Simulation summary

| Compound | Symmetry | Case | lab value | Theory | Remark | Calculated smallest valence-to-conduction band gap at the same k-point [eV] |
|---|---|---|---|---|---|---|
| lead titanium tin oxide Pb₂TiSnO₆ | P4mm | uniaxial strain ∥ [110]: -1% | - | PBEsol0 | - | 4.045 |
| Ge₂N₂O | Cmc2₁ | - | - | HSE06@PBE | - | 4.410 |
| scheelite-type TcAgO₄ | - | uniaxial strain ∥ [001]: +2% | - | DFT (PBEsol) | - | 1.665 |
| yttrium lutetium oxide YLuO₃ | P2₁/m | lattice parameters set to LaLuO₃ values | - | DFT (PBE) | - | 3.982 |
| In7GaTeSe7 | P3m1 | - | - | r2SCAN+rVV10 | - | 0.556 |
| niobium oxide Nb₂O₅ | Cmmm | +2.4% uniaxial deformation along [100], cell otherwise fixed | unstrained Nb2O5 (orthorhombic, Pbam): band gap = 3.5 eV | HSE06@PBE | - | 3.990 |
| Bi2OTe2 | P4/nmm | - | - | DFT (PBE) | - | 0.741 |
| ordered CdSe₀.₅Te₀.₅ | R3m | (0001) in-plane biaxial strain of +1.2% | - | DFT (PBE) | - | 0.209 |
| B1 CsI | - | under biaxial strain of +3% in the (111) plane, other dimensions fixed | unstrained CsI (Pm-3m): band gap = 6.2 eV | HSE06@PBE | - | 4.790 |
| ordered Si₀.₅Ge₀.₅ | Pmma | (001) in-plane biaxial strain of +1% | - | HSE06@PBE | doubtful: the k-mesh, or the interpolation on it, may be too coarse | 1.093 |
| Li4H4SeSO10 | P1 | - | - | DFT (PBEsol) | - | 4.292 |
| 2H-SiC | P63mc | +1% uniaxial strain along [0001] | unstrained SiC (3C, F-43m): smallest direct gap = 6.0 eV (298 K) | GW (G₀W₀@PBE) | - | 4.966 |
| gallium aluminum arsenide GaAl₅As₆ | Pmm2 | uniaxial strain ∥ [010]: -1% | - | PBE0@PBE | - | 2.745 |
| MoSeTe | R3m | - | - | PBE+D3(BJ) | - | 1.391 |
| hafnium platinum sulfide HfPtS₄ | P2/m | (100) in-plane biaxial strain of -2.4% | - | PBE0@PBE | - | 2.274 |
| h-BN | P6₃/mmc | at a pressure of 2 GPa | BN (hexagonal (h-BN), P63/mmc): smallest direct gap = 6.45 eV (film, doped, 300 K, photocurrent excitation spectroscopy) | GW (G₀W₀@PBE) | - | 4.610 |
| AsSbSTe₂ | - | two-dimensional (2D) nanosheet | - | HSE06 hybrid DFT | - | 1.481 |
| ordered Ga₁.₅Al₀.₅O₃ | Cm | at a pressure of 3 GPa | Ga1.5Al0.5O3 (alloy, monoclinic beta, C2/m): band gap = 5.15 eV (film, XPS energy loss onset) | RPBE+D3 | - | 2.873 |
| Al2CO | P-6m2 | - | - | HSEsol | - | 2.756 |
| AlSc₂BN₄ | Cm | - | - | DFT (PBEsol) | - | 2.410 |
| AuScI4 | C2/m | - | - | PBE0 | - | 1.934 |
| lead bismuth tantalum oxide Pb₂BiTaO₆ | Amm2 | - | - | HSE06@PBE | - | 2.804 |
| GeSi₅ | P3m1 | - | - | DFT (PBE) | - | 1.335 |
| lead hafnium tin oxide Pb₂HfSnO₆ | Fm-3m | at a pressure of 4.5 GPa | - | HSE06@PBE | - | 3.725 |
| InOF | Fddd | - | - | HSE06@PBE | - | 2.779 |
| ordered Rb₀.₅Li₀.₅TaO₃ | R3 | lattice parameters set to KLiTa₂O₆ values | - | DFT-LDA | - | 2.522 |
| ordered Ga₀.₅Al₀.₅NO₄ | C2 | - | - | PBE+D3(BJ) | - | 4.280 |
| BiSbS3 | C2 | +3.6% biaxial strain in the (100) plane, other dimensions held | - | HSE06 hybrid DFT | - | 2.144 |
| lithium silver antimonide Li₂AgSb | Cmcm | - | - | HSE06@PBE | - | 0.577 |
| YSi2TaO8 | I-4m2 | -1% uniaxial strain along [100] | - | HSE06@PBE | - | 5.563 |
| In5Sb4Bi | R3m | +1.6% biaxial strain in the (0001) plane | - | PBE+D3(BJ) | doubtful: the gap is so narrow that the bands may be crossed or inverted | 0.056 |
| Al₂Cu₂SbPCl₂ | C2 | (100) in-plane biaxial strain of +0.8% | - | HSE06 hybrid DFT | - | 2.330 |